Calculated properties

KCrP2O7 (C2) (on the lattice of KCrAs2O7) was studied in DFT-r2SCAN, where its largest spin moment on one atom equals 2.907 μB.
CaNi3Pt4O12 (Im-3) was studied in PBE+U, where its largest spin moment on one atom equals 1.760 μB.
Within HSEsol, MoTa₂VO₈ (Cm) (-1% isotropic strain within the (001) plane) is found to have a largest spin moment on one atom of 1.689 μB.
Within LAK, MnAs₂O₆ (P-31m) is found to have a largest spin moment on one atom of 4.594 μB.
Within PBE+U, Ruddlesden–Popper Sr₃V₂O₇ is found to have a largest spin moment on one atom of 0.970 μB.
Within PBE+U, CdZn₃Cr₄O₁₂ (Im-3) is found to have a largest spin moment on one atom of 2.340 μB.
Within DFT-PBE, Bi₂RuFeO₆ (R3) (uniaxial [0001] strain of -0.8%) is found to have a largest spin moment on one atom of 3.680 μB and a uniaxial stress, positive in tension of -0.292 GPa.
Ba2Ca3Co2Sb6 (Pbam) was studied in DFT-PBE, where its largest spin moment on one atom equals 1.110 μB.
Within LDA+U, NiPS₃ (C2/m) (biaxially strained by +1.5% in the (001) plane, cell otherwise fixed) is found to have a largest spin moment on one atom of 1.514 μB. Experimentally, unstrained NiPS3 (monoclinic layered honeycomb, C2/m) has an ordered moment of 1.05 μB (for Ni, quoted from earlier experiment).
Within DFT-r2SCAN, BaV4Ag3O12 (Im-3) is found to have a largest spin moment on one atom of 0.600 μB.
BaSrRu₂O₆ (Imm2) (+1% isotropic strain within the (001) plane) was studied in DFT-HSE06, where its largest spin moment on one atom equals 1.120 μB.
Within HSE06+D3(BJ)-ATM, VMoSe₃S (P3m1) (in the unit cell of WMoSe₃S) is found to have a largest spin moment on one atom of 1.138 μB.
Within DFT (LDA), spinel CoCr₂O₄ (Fd-3m) is found to have a largest spin moment on one atom of 2.267 μB.
VAl₂Sn₃ (C222₁) was studied in DFT-PBE, where its largest spin moment on one atom equals 1.040 μB.
CaCrTaO₅ (C2/c) was studied in DFT-r2SCAN, where its largest spin moment on one atom equals 2.770 μB.
Within DFT-PBE, Y₃FeAs₃ (Cmce) is found to have a largest spin moment on one atom of 1.960 μB.
Within mBJ, CdCoF₄ (Cmmm) is found to have a largest spin moment on one atom of 2.858 μB.
Within PBE+U, Ca2Mg2Fe9O17 (P1) is found to have a largest spin moment on one atom of 4.280 μB.
CuMnO₂ (P-1) was studied in DFT-PBEsol, where its largest spin moment on one atom equals 3.104 μB. In experiments on it, the ordered moment is 3.05 μB (triclinic, magnetically ordered, powder, for Mn, earlier neutron diffraction).
Within DFT-r2SCAN, MnSeO₅ (C2/c) is found to have a largest spin moment on one atom of 3.160 μB.
Within DFT-PBE, Sr₂Co₂Ge (Fdd2) is found to have a largest spin moment on one atom of 0.820 μB.
GdNi₄As₁₂ (Im-3) was studied in PBE+U, where its largest spin moment on one atom equals 6.960 μB.
Within DFT-r2SCAN, BaCo2Cr2O8 (R-3) is found to have a largest spin moment on one atom of 1.880 μB.
Within PW91, NaLiTiCoO₄ (Cm) is found to have a largest spin moment on one atom of 2.520 μB.